| crystal | symmetry | case | method | remark | EA [eV] | experimental value |
|---|---|---|---|---|---|---|
| rhombohedral MgPbSeTe | R3m | (112̄0) face, thickness t = 4.3 Å | HSE06@PBE | - | 3.07 | - |
| hexagonal diamond Si | P6₃/mmc | (0001) face, 9.5 Å thick hydrogen-passivated film | SCAN | - | 3.70 | - |
| MgO | - | (0 0 1) face, thickness t = 6.3 Å | HSE03 | - | 1.56 | MgO (Fm-3m): electron affinity 0.85 eV |
| orthorhombic KCNS | - | (0 1 0) face, thickness t = 16.4 Å | r2SCAN+rVV10 | - | 1.63 | - |
| TiO₂ (anatase) | - | (1 1 0) face, thickness t = 6.7 Å | HSE | - | 3.85 | TiO2 (anatase, I41/amd): electron affinity 4.1 eV (conduction band minimum relative to vacuum) |
| W2S3Se | Pm | sheet, 1 layer | r2SCAN+rVV10 | doubtful | 3.96 | - |
| alpha-SnSe | Pnma | sheet, 1 layer | DFT-LDA | - | 3.72 | SnSe (orthorhombic (GeS-type, Pnma)): electron affinity 4.03 eV ((100) face, photoemission plus optical absorption) |
| NaCl-type BaO | - | (0 0 1) face, thickness t = 8.4 Å | HSE06@PBE | - | 0.99 | BaO (Fm-3m): electron affinity 1 eV (single crystal, approximate value, optical) |
| trigonal C₂Si | P3m1 | (112̄0) face, thickness t = 8.8 Å | r²SCAN | - | 4.85 | - |
| WSSe | Cm | sheet, 2 layers | DFT-LDA | doubtful | 3.95 | - |
| orthorhombic AgAlO₂ | Pna2₁ | (0 1 0) face, thickness t = 6.9 Å | GGA-PBEsol | - | 5.05 | - |
| tetragonal ZrSiO₄ | I4₁/amd | (1 1 0) face, thickness t = 7.0 Å | GGA-PBEsol | - | 3.58 | - |
| trigonal LaYO₃ | P3m1 | (112̄0) face, thickness t = 7.6 Å | MS2 | - | 1.12 | - |
| CaAlAs | P3m1 | (11-20) surface, 7.9 Å film | r²SCAN | - | 2.86 | - |
| tetragonal BaZnAsF | P4/nmm | (1 0 0) face, thickness t = 4.2 Å | GGA-PBEsol | - | 2.88 | - |
| monoclinic ZrSnS₄ | P2/m | 2D slab, 3 layers thick | PBE+D3(BJ) | - | 6.37 | - |